First-principles data

wurtzite gallium nitride, +1.5% biaxial strain in the (0001) plane, other dimensions held by PBE -> energy relative to the unstrained cell 6.903 meV/atom, mean in-plane stress, positive in tension 6.362 GPa
B2 CuZn by rVV10 -> volume 13.3 Å³/atom; vs experiment: volume 12.77 Å³/atom (diffraction)
bcc rubidium, +2.4% biaxial strain in the (111) plane by PBE -> density of states within about 0.2 eV of the Fermi level 0.893 states/eV per atom, mean Fermi velocity 7.359 10⁵ m/s, Drude plasma energy (mean over directions) 3.756 eV, Drude plasma energy (in the basal plane) 3.754 eV, Drude plasma energy (along c) 3.761 eV, resistivity times mean free path, ρλ (mean over directions) 25.43 10⁻¹⁶ Ω m²; vs experiment: unstrained Rb (Im-3m): plasma energy 3.65 eV (from optical plasma edge, core polarisation neglected)
cubic aluminum antimonide in #216, +2.25% uniaxial strain along [111] by PBEsol (remark: doubtful) -> mean electron mass 0.37 m_e; vs experiment: unstrained AlSb (F-43m): electron mass 0.3 m_e (optical)